Simulation summary

β-W, +0.5% [110] uniaxial strain by GFN1-xTB (tight binding) → volume 17.7 Å³ per atom [experiment: unstrained W (Pm-3n): volume = 16.42 Å³/atom (diffraction)]
Ag₂GeTe₃ (No. 36) by DFT (PBEsol) → volume 30.3 Å³ per atom
intermetallic Ca₂NiPtGa (No. 44), at a pressure of 4.5 GPa by DFT (PBEsol) → volume 18.7 Å³ per atom
intermetallic WRu (No. 131) by r2SCAN+SOC → volume 15.1 Å³ per atom
intermetallic TaNbPt₂Pd₈ (No. 12) by rev-vdW-DF2 → volume 15.4 Å³ per atom
zinc hafnium oxide ZnHfO₃ (No. 161) by DFT (PBEsol) → volume 11.5 Å³ per atom
AuIn2 (Fm-3m), -1.6% uniaxial strain along [111] by PBEsol+SOC → volume 23.0 Å³ per atom [experiment: unstrained AuIn2 (Fm-3m): volume = 22.91 Å³/atom (diffraction)]
intermetallic Pt₈Cu₂ZnHg (No. 139) by MACE-MPA-0 (machine-learned potential) → volume 15.2 Å³ per atom
intermetallic KLiMg₂Bi₂ (No. 99) by AM05 → volume 31.5 Å³ per atom
lithium yttrium selenide LiYSe₂ (No. 123) by DFT (r2SCAN) → volume 23.0 Å³ per atom
quaternary Heusler MnCoNiSn (No. 216) by MACE-MPA-0 (machine-learned potential) → volume 13.7 Å³ per atom
vanadium lead oxide VPbO₂ (No. 166), +2% [112̄0] uniaxial strain by BEEF-vdW → volume 15.1 Å³ per atom
CaMgSi (F-43m) by PET-MAD-S 1.6+D3(BJ) (machine-learned potential) → volume 25.1 Å³ per atom [experiment: CaMgSi (Pnma): volume = 22.93 Å³/atom (296 K, diffraction)]
intermetallic CrRu₂ (No. 139) by DFT (PBEsol) → volume 12.8 Å³ per atom
Bi2AlGaO6 (Cm) by revPBE0 → volume 12.9 Å³ per atom
scandium niobium oxide ScNbO₄ (No. 12) by DFT (r2SCAN) → volume 13.7 Å³ per atom